{"compound": "18R-ZnS", "space_group": "R3m", "system": "+1.5% biaxial strain in the (0001) plane", "method": "DFT-PBE", "V/N [Å^3/atom]": 20.6, "expt.": "unstrained ZnS (10-layer polytype, P63mc): volume 19.76 Å³/atom (diffraction)"}
{"compound": "AlB3N4", "space_group": "Imm2, #44", "method": "PBE+D3(BJ)", "remark": "doubtful", "effective mass of electrons [m0]": 0.95}
{"compound": "Nb2AsP3", "space_group": "Cm, #8", "method": "LAK", "remark": "doubtful: it includes the strain energy of another functional's geometry", "ΔEf [eV atom⁻¹]": -0.63}
{"compound": "HfZr5N6", "space_group": "Cm, #8", "method": "PET-MAD-S 1.6 (machine-learned potential)", "remark": "without LO-TO splitting", "highest phonon wavenumber at q = 0 (without LO–TO splitting) [1/cm]": 637}
{"compound": "GeSi3", "space_group": "R3m, #160", "method": "SevenNet-l3i5 (machine-learned potential)", "V/N [Å^3/atom]": 21.2}
{"compound": "T1-phase NaNbO3", "system": "-4.5% biaxial strain in the (001) plane", "method": "DFT-PBE", "harmonic mean of the directional hole effective masses [m0]": 2.171}
{"compound": "Bi2Se2Te", "system": "isolated sheet, +2% biaxial strain in its plane", "method": "DFT (LDA)", "ionization potential [eV]": 6.16}
{"compound": "SnZn3Te4", "space_group": "P4/mmm, #123", "system": "at 1 GPa", "method": "MACE-MPA-0 (machine-learned potential)", "V/N [Å^3/atom]": 25.8}
{"compound": "PbCuOS", "space_group": "Pmmm, #47", "method": "LDA+U", "remark": "doubtful", "density of states within about 0.2 eV of the Fermi energy [states/eV per atom]": 0.404}
{"compound": "SiO2", "space_group": "I4/mmm", "system": "+0.5% biaxial strain in the (001) plane", "method": "DFT-r2SCAN", "lattice strain Δd/d0 of the (001) planes [%]": -0.456}
{"compound": "WMoS2Se2", "system": "isolated sheet, +0.8% uniaxial strain along a shortest lattice vector", "method": "DFT-r2SCAN", "lowest q = 0 optical phonon frequency ν_opt (minus sign if imaginary) [1/cm]": 117.4}
{"compound": "LaH2F", "space_group": "P6/mmm, #191", "system": "-3% uniaxial strain along [11-20]", "method": "HSE06@PBE", "theoretical VBM–CBM gap [eV]": 3.08}
{"compound": "InCr3O4Cl4", "system": "sheet, +0.75% biaxial strain in its plane", "method": "DFT-PBEsol", "effective mass of electrons [m0]": 0.84}
{"compound": "NaBiF6", "space_group": "R-3, #148", "method": "DFT-PBEsol", "remark": "without LO-TO splitting", "highest phonon wavenumber at q = 0 (without LO–TO splitting) [1/cm]": 543}
{"compound": "Cd2Re2O7", "space_group": "Fd-3m", "method": "DFT-PBE", "density of states within about 0.4 eV of the Fermi energy [states/eV per atom]": 0.568, "spin polarization P close to the Fermi level [%]": -5.92, "maximum local spin moment [Bohr magnetons]": 0.301}
{"compound": "YbGePCl", "space_group": "R3m, #160", "method": "r2SCAN+rVV10", "remark": "4f levels left out", "theoretical VBM–CBM gap [eV]": 1.29}